Calculated properties

Crystal & Space group & System & Functional & Remark & Result & experiment \\
\hline
orthorhombic C1 N1 Zr2 & Pmma & - & HISS+SOC & - & density of states within about 0.2 eV of the Fermi level 0.333 states/eV per atom & - \\
monoclinic cobalt silicide (CoSi) & C2/m & - & LDA & - & volume 10.3 Å³/atom & - \\
chalcopyrite CuInSe$_2$ & I$\bar{4}$2d & - & r²SCAN & without LO-TO splitting & top optical phonon 211 cm-1 & highest zone-centre phonon 212 cm⁻¹ (unpolarised far-infrared reflectivity) \\
A15 Ti$_3$Pd & - & - & EAM (force field) & - & volume 17.6 Å³/atom & - \\
wurtzite SiC & - & +6.75% [11$\bar{2}$0]/[1$\bar{1}$00] shear strain & GGA-PBEsol & without LO-TO splitting & top optical phonon 828 cm-1 & unstrained SiC (3-layer polytype, F-43m): highest zone-centre phonon 795 cm⁻¹ (Raman) \\
tetragonal barium cadmium telluride (BaCdTe$_2$) & I$\bar{4}$m2 & - & GGA-PBEsol & - & density 6.061 g/cm³; mean distance to the nearest neighbour 3.015 Å; lattice constant a 4.333 Å; lattice constant c 14.74 Å; mean distance from the Cd site to its 4 nearest neighbours 2.824 Å & - \\
3R-NbS$_2$ & R3m & - & HSE06+D3(BJ) & - & lowest optical phonon at the zone centre (negative if imaginary) 237.6 cm⁻¹ & - \\
orthorhombic gallium aluminum nitride (GaAlN$_2$) & Pmmn & -2% equibiaxial strain in (100) & evGW0@PBEsol & - & calculated smallest direct gap 3.904 eV & - \\
orthorhombic S2 Se2 Te1 Zn5 & Imm2 & - & GGA-PBEsol & doubtful & static permittivity 10.3 & - \\
VAg & P4/nmm & at 16 GPa & HSE12s & - & lowest optical phonon at the zone centre (negative if imaginary) 148.7 cm⁻¹ & - \\
trigonal P2 Sb2 Ti3 Zr1 & P3m1 & - & r²SCAN & - & lowest optical phonon at the zone centre (negative if imaginary) 95.81 cm⁻¹ & - \\
monoclinic C6 N4 & P2$_1$/c & - & r2SCAN+D3(BJ) & without LO-TO splitting & top optical phonon 2333 cm-1 & - \\
rhombohedral magnesium telluride (MgTe) & R$\bar{3}$m & +1% strain applied along the [11$\bar{2}$0] axis & rVV10 & - & calculated band gap 1.74 eV & unstrained MgTe (zincblende, F-43m): band gap 3.4 eV (direct, low temperature) \\
orthorhombic As5 Ga6 Sb1 & Pmm2 & - & B3PW91 & - & calculated smallest direct gap 1.265 eV & - \\
hexagonal Ti$_2$PtPdGa$_2$ intermetallic & P$\bar{6}$m2 & external pressure of 16 GPa & HSE & without LO-TO splitting & top optical phonon 344 cm-1 & - \\
K2MgC2O6 & R-3m & - & mBJ & - & calculated band gap 6.61 eV & - \\
monoclinic Al1 Ca1 F1 O4 Si1 & C2/c & - & SevenNet-0+D3(BJ) (machine-learned potential) & - & energy of formation -3.26 eV/atom & formation enthalpy -2728 kJ/mol (298.15 K, thermodynamic retrieval using the calorimetric entropy) \\
orthorhombic Mn2 Se4 Si1 & Cmmm & - & TM & - & net moment 0.00 μB/atom & - \\
tetragonal LaSc$_2$Ni intermetallic & P4/mmm & - & r²SCAN & - & resistivity times mean free path, ρλ (in the basal plane) 8.168 10⁻¹⁶ Ω m²; resistivity times mean free path, ρλ (along c) 19.29 10⁻¹⁶ Ω m² & - \\
cubic calcium magnesium oxide (Ca$_3$MgO) & Pm$\bar{3}$m & at the lattice parameters of Ba$_3$MgO & MN15-L & - & calculated band gap 0.00 eV & - \\
trigonal Ni$_2$CuAl$_2$ intermetallic & P3m1 & - & r²SCAN & - & volume 13.0 Å³/atom & - \\
hexagonal ScCu$_2$Al$_3$ intermetallic & P6/mmm & - & HSE03 & - & density of states within about 0.2 eV of the Fermi level 0.248 states/eV per atom & - \\
cubic BAs & F-43m & - & r2SCAN+D4 & - & static permittivity 9.3 & - \\
tetragonal Y$_3$PtNi$_2$ intermetallic & P4/mmm & - & r2SCAN+rVV10 & - & volume 19.6 Å³/atom & - \\
monoclinic Al2 As2 In1 Sb1 & Pm & - & B1WC & - & calculated band gap 0.99 eV & - \\
orthorhombic Cd$_3$Cu intermetallic & Pmm2 & at the lattice parameters of Ag$_3$Cu & r2SCAN+D4 & doubtful & mean Fermi velocity 13.45 10⁵ m/s & - \\
monoclinic tin cadmium sulfide (SnCdS$_2$) & C2 & - & r²SCAN & doubtful: it relaxed to a cell whose proportions differ from the given one's by over 8% & volume 25.6 Å³/atom & - \\
Lu2InS & R-3m & - & r²SCAN & - & density 8.983 g/cm³; mean distance to the nearest neighbour 2.777 Å; lattice constant a 3.696 Å; lattice constant c 23.29 Å; mean distance from the Lu site to its 3 nearest neighbours 2.658 Å & - \\
orthorhombic tungsten molybdenum oxide (W$_3$MoO$_8$) & Pmm2 & - & HSE06+D3(BJ) & - & mean electron mass 0.54 m_e & - \\
trigonal Ge2 Sb1 Sc1 Se5 & P3m1 & - & r2SCAN+rVV10 & - & volume 25.0 Å³/atom & - \\
hexagonal B1 N1 & P$\bar{6}$m2 & - & HSE & - & calculated smallest direct gap 5.830 eV & B1 N1 (hexagonal (layered), P63/mmc): smallest direct gap 6.42 eV (film, 300 K, photocurrent excitation spectroscopy) \\
trigonal Be3 Cd3 Se5 Te1 & P3m1 & - & PET-MAD-S 1.6 (machine-learned potential) & - & lowest optical phonon at the zone centre (negative if imaginary) 24.07 cm⁻¹ & - \\